At the DFT (r2SCAN) level, intermetallic Sc₄CoCu₂Ga (space group R3̄m, no. 166) (-2.4% biaxial strain parallel to (101̄0)) shows a lattice constant c of 21.83 Å, a density of 5.508 g/cm³, a mean distance to the nearest neighbour of 2.670 Å, a shortest distance from Ga to its first shell of neighbours of 2.832 Å, a longest distance from Ga to its first shell of neighbours of 3.278 Å and a strain normal to the (10-10) plane of 2.293 %.
According to CHGNet 0.3.0 (machine-learned potential), BaCaRh₂O₈ (barium calcium rhodium oxide) (space group C2, no. 5) has a lowest optical phonon at the zone centre (negative if imaginary) of -36.28 cm⁻¹.
According to HSE06+BSE, BaZrF₆ (barium zirconium fluoride) (space group Fm3̄m, no. 225) (-1.5% biaxial strain parallel to (110)) has a binding energy of the lowest direct exciton of 3.814 eV, an energy of the lowest bright exciton of 6.323 eV, an onset of strong absorption (10 per μm) of 6.714 eV, a reflectance at 589 nm of 3.394 % and a refractive index at 589 nm of 1.452.
According to MS-PBEl, SrP (space group P63/mmc) (started as NiAs type) has a density of states within about 0.2 eV of the Fermi level of 1.092 states/eV per atom and a mean Fermi velocity of 3.193 10⁵ m/s.
At the r2SCANh level, černýite (Cu₂CdSnS₄) (+1% strain applied along the [100] axis) shows a computed band gap of 1.03 eV. Experimentally, unstrained Cu2CdSnS4 (tetragonal, I-42m) has a band gap of 1.38 eV.
According to rev-vdW-DF2, VMo₃Se₇Te (space group P3m1, no. 156) has a volume of 20.9 Å³/atom.
According to B3PW91, RhBiSe (space group P213) (at 3 GPa) has an onset of strong absorption (10 per μm) of 1.717 eV, a reflectance at 589 nm of 54.02 %, a refractive index at 589 nm of 6.178, an extinction coefficient at 589 nm of 1.490, a refractive index at 193 nm of 1.185 and an extinction coefficient at 193 nm of 2.444.
According to SOGGA11, intermetallic Co₃Cu₂Al (space group C2/m, no. 12) has a computed band gap of 0.00 eV.
At the DFT (r2SCAN) level, CdSnCl₆ (cadmium tin chloride) (space group P312, no. 149) shows a bulk modulus of 36 GPa.
According to DFT (r2SCAN), intermetallic Ni₄CoAl₅ (space group P4/mmm, no. 123) has a density of 6.114 g/cm³, a mean distance to the nearest neighbour of 2.470 Å, a lattice constant a of 2.845 Å, a lattice constant c of 14.38 Å and a mean distance from the Ni site to its first shell of neighbours of 2.579 Å.
At the SCAN level, Hg₂Cd₂S₃Te (space group P4mm, no. 99) (remark: doubtful: it includes the strain energy of another functional's geometry) shows a formation energy of -0.31 eV/atom.
According to r2SCAN+D4, C₁₈H₁₀Te₂ (space group P2₁/c, no. 14) has a lowest optical phonon at the zone centre (negative if imaginary) of 24.22 cm⁻¹, a mean electronic relative permittivity of 4.107 and a long-wavelength refractive index (mean over directions) of 2.026.
According to DFT-LDA, CsKNaSb (cesium potassium sodium antimonide) (space group P3̄m1, no. 164) has a volume of 37.7 Å³/atom.
At the DFT-LDA level, Pb₄H₆Cl₁₀Si₄ (space group P1̄, no. 2) (remark: doubtful: it includes the strain energy of another functional's geometry) shows a formation energy of -0.49 eV/atom.
At the PET-MAD-S 1.6+D3(BJ) (machine-learned potential) level, C₄H₅IN₂O (space group P1̄, no. 2) (pressure: 8 GPa) shows a volume of 8.8 Å³/atom. Measurements on C4H5IN2O (P-1) at ambient pressure find a volume of 12.42 Å³/atom (296 K, diffraction).
At the PET-OMat-S (machine-learned potential) level, Pt₆GaGe (platinum gallium germanide) (space group I4̄2m, no. 121) shows a volume of 15.5 Å³/atom.
According to PET-MAD-S 1.6+D3(BJ) (machine-learned potential), Br (space group I4/m) has a volume of 35.0 Å³/atom. In the lab, Br (Cmce) shows a volume of 32.99 Å³/atom (170 K, diffraction).
At the hybrid DFT (HSE06) level, TiVO₄ (titanium vanadium oxide) (space group Pmn2₁, no. 31) (cell parameters taken from VWO₄) (remark: doubtful) shows a computed band gap of 1.71 eV.
At the DFT (PBEsol) level, ZrTiPd2Cu2Al2 (space group P-4m2) (+1.5% uniaxial strain along [001]) shows a computed band gap of 0.00 eV.
At the hybrid DFT (HSE06) level, Ga₂TeSe₂ (space group P1, no. 1) shows a computed smallest direct gap of 2.034 eV.
At the PET-OMat-S (machine-learned potential) level, ordered Cu₄Sn₀.₅Ge₀.₅ (space group P422, no. 89) (-0.5% strain applied along the [110] axis) shows an energy relative to the unstrained cell of 0.124 meV/atom and a uniaxial stress, positive in tension of -0.536 GPa.
According to EAM (force field), intermetallic Fe₄Ni₅Pt (space group Amm2, no. 38) has a volume of 11.4 Å³/atom.
According to hybrid DFT (HSE06), La₅As₄Bi (space group I4/mmm, no. 139) (-3% strain applied along the [110] axis) has a density of states within about 0.2 eV of the Fermi level of 0.044 states/eV per atom.
According to WC, PdNi₂Si₂ (palladium nickel silicide) (space group I4/mmm, no. 139) has a computed band gap of 0.00 eV.
At the vdW-DF2 level, Rb₂NbO₃F (space group I4mm, no. 107) shows a lowest optical phonon at the zone centre (negative if imaginary) of -107.9 cm⁻¹.
At the BEEF-vdW level, Fe3Co2 (space group P-3m1) (-4.5% biaxial strain in the (0001) plane, other dimensions held) shows a magnetic moment of 2.22 μB/atom.
According to DFT (r2SCAN), NaLiGeTeO₆ (space group R3, no. 146) has an electron effective mass of 0.50 m_e.
At the SevenNet-l3i5 (machine-learned potential) level, intermetallic La₄RuAu₃ (space group Pmm2, no. 25) shows a formation energy of -0.70 eV/atom.
According to DFT (r2SCAN), intermetallic NbV₄Co (space group F4̄3m, no. 216) (remark: doubtful) has a longitudinal speed of sound in a polycrystal of 5.987 km/s, a transverse speed of sound in a polycrystal of 2.801 km/s and an elastic Debye temperature of 389.0 K.
At the DFT (PBEsol) level, LuSnO (lutetium tin oxide) (space group P4/nmm, no. 129) (cell parameters taken from GdSnO) shows a density of states within about 0.2 eV of the Fermi level of 0.196 states/eV per atom.
According to DFT (PBEsol), C₁₃H₁₁Br₂N₂Sb (space group Cm, no. 8) ((001) biaxial strain, ε∥ = +1.6%, ε⊥ = 0) has an energy relative to the unstrained cell of 0.317 meV/atom and a mean in-plane stress, positive in tension of 0.216 GPa.
According to MACE-MPA-0 (machine-learned potential), intermetallic CoRuAg₁₆ (space group C2/m, no. 12) has a formation energy of 0.19 eV/atom.